According to HSE06, IrAg2Cu3 in P2/m has a volume of 14.1 Å³/atom.
According to MACE-MPA-0 (machine-learned potential), Ca2AuGa3 in Cm (-0.8% uniaxial strain along [001]) has a volume of 21.8 Å³/atom.
At the GGA-PBEsol level, Mg7S3Te4 in Imm2 shows a volume of 28.1 Å³/atom.
According to HSE06, Ba2Au3Ga in Pmm2 has a volume of 28.6 Å³/atom.
At the r²SCAN level, In7P6As in R3m shows a volume of 26.1 Å³/atom.
At the HSE12s level, ZrRhPt in P63/mmc shows a volume of 16.3 Å³/atom.
According to r²SCAN, TiNi6Si4 in P-6m2 has a volume of 11.7 Å³/atom.
At the rev-vdW-DF2 level, Pd2Si3 in P63/mmc (+1.2% uniaxial strain along [0001]) shows a volume of 16.2 Å³/atom.
According to GGA-PBEsol, FeIn in P4/mmm has a volume of 15.4 Å³/atom.
At the BLYP level, NaBa2CsCl6 in R3 shows a volume of 39.2 Å³/atom.
According to GGA-PBEsol, Ag2CdSnS4 in I-42m has a volume of 23.6 Å³/atom.
According to HSE06, quartz-type GeO2 (-1.5% biaxial strain in the (0001) plane) has a volume of 13.7 Å³/atom. Experiment gives unstrained GeO2 (P3121) a volume of 13.54 Å³/atom (298 K, diffraction).
At the optB86b-vdW level, SiSTe in R-3m (+1.5% biaxial strain in the (0001) plane) shows a volume of 23.0 Å³/atom.
At the r²SCAN level, LaAl3 in R-3m shows a volume of 21.1 Å³/atom.
According to GGA-PBEsol, LuHfGe4 in Pm has a volume of 18.2 Å³/atom.
At the BEEF-vdW level, Ca4Cu3AuGa2 in Cm (+2% biaxial strain in the (001) plane) shows a volume of 23.0 Å³/atom.